| crystal | symmetry | system | functional | result | experiment |
|---|---|---|---|---|---|
| scheelite-type LuVO4 | I41/a | -3.6% biaxial strain in the (110) plane | MACE-MPA-0 (machine-learned potential) | volume 11 Å³ per atom | unstrained LuVO4 (I41/amd): volume 12.80 Å³/atom (298 K, diffraction) |
| H4MnBi3NS6 | R3 | - | GGA-PBEsol | shear modulus (Hill average) 15.97 GPa; Young's modulus (Hill average) 40.27 GPa; elastic constant C11 44.66 GPa; elastic constant C12 21.78 GPa; elastic constant C13 16.21 GPa; elastic constant C33 54.97 GPa | - |
| Sr2NaO2I | R-3m | - | SevenNet-l3i5 (machine-learned potential) | shear modulus (Hill average) 12.34 GPa; Young's modulus (Hill average) 33.43 GPa; elastic constant C11 70.12 GPa; elastic constant C12 29.88 GPa; elastic constant C13 16.46 GPa; elastic constant C33 78.38 GPa | - |
| C12H12Br2Cl2CuN2 | P-1 | (001) plane strained biaxially by +3%, remaining dimensions unchanged | rVV10 | largest spin moment on one atom 0.475 μB | - |